Crystal  Space group  Case  Functional  Remark  Result  experimental value
cubic MoNb  Pm-3m  -  rev-vdW-DF2  -  calculated band-gap energy 0.0 eV  -
rhombohedral lead(II) bromide (PbBr2)  R-3m  -  DFT (LDA)  -  volume per atom 33 A^3/atom  PbBr2 (Pnma): volume 30.34 Å³/atom (diffraction)
Ba2TiPbO6  Amm2  +0.75% biaxial strain in the (001) plane  DFT-r2SCAN  -  a-axis lattice constant 8.238 Å; b-axis length 5.995 Å; unit-cell edge length c 5.976 Å; density ρ 7.040 g/cm3; mean nearest-neighbour distance 2.138 Å; shortest Ti–neighbor distance in the first coordination shell 1.842 Å  -
orthorhombic TiWO4  Pmn21  +2% (001) biaxial strain  DFT-r2SCAN  -  a-axis lattice constant 2.912 Å; b-axis length 9.741 Å; unit-cell edge length c 4.657 Å; density ρ 7.434 g/cm3; mean nearest-neighbour distance 1.952 Å; shortest Ti–neighbor distance in the first coordination shell 1.910 Å  -
Mg4GeHfO8  P3m1  -  SevenNet-0 (machine-learned potential)  -  elastic stiffness c44 13.91 GPa  -
trigonal ScGe2SbS5  P3m1  -  rev-vdW-DF2  -  volume per atom 21 A^3/atom  -
ordered W0.5Mo0.5Se2  -  nanosheet  DFT-PBE  doubtful: the gap is so narrow that the bands may be crossed or inverted  calculated direct gap Eg,dir 0.085 eV  -
orthorhombic barium indate  -  under uniaxial strain of -2.25% in the [100] direction, other dimensions fixed  HSE06@PBE  -  calculated band-gap energy 2.4 eV  Ba2In2O5 (Ima2): optical gap 2.94 eV (at an unstated temperature, by diffuse reflectance spectroscopy, on a polycrystal)
tetragonal TiSnPb2O6  P4/mmm  at 9 GPa  DFT-r2SCAN  -  calculated band-gap energy 2.2 eV  -
monoclinic TaBiPb2S6  C2/m  -  SevenNet-l3i5 (machine-learned potential)  without LO-TO splitting  highest Γ-point phonon frequency 391 cm-1  -
Ruddlesden-Popper Ba2ZrO4  I4/mmm  -  DFT-PBEsol  -  total (electronic + ionic) dielectric constant 36  -
cubic V2AlO4  Fd-3m  starting from the Imma phase  r2SCAN+rVV10  not the ground state; doubtful: the cell's symmetry or starting geometry may have kept it from a lower structure  largest atomic spin magnetic moment 2.243 Bohr magnetons; total-energy difference E − E_Fd-3m -0.02 meV/atom  -